Calculated properties

NiTe (P63/mmc)
functional: PBEsol
E$_{form}$: -0.2 eV/atom
expt.: NiTe (NiAs type, P63/mmc): formation enthalpy -37.6 kJ/mol (298 K)

3R-AgNiO2 (R-3m), -2.4% uniaxial strain along [11-20]
functional: PBE
near-Fermi-level density of states (DOS, window half-width ≈ 0.2 eV): 0.458 states/eV per atom
average v$_F$: 2.348 10⁵ m/s
spin polarization around the Fermi energy: 68.14 %
maximum site-projected spin moment: 0.691 μB
elastic strain energy: 1.459 meV atom⁻¹
σ (uniaxial, tension positive): -1.747 GPa
expt.: unstrained AgNiO2 (2H hexagonal, charge-ordered sqrt3 x sqrt3 cell, P6322): ordered moment 1.522 μB (for Ni, 4 K, neutron powder diffraction)

GeHf$_3$O$_8$ (Pmmm, No. 47)
functional: PBEsol
hole effective mass (harmonic mean over directions): 1.978 mₑ

eta-Hf3N2 (R-3m), +2% biaxial strain in the (0001) plane
functional: r²SCAN
strain perpendicular to the (0001) plane: -1.161 %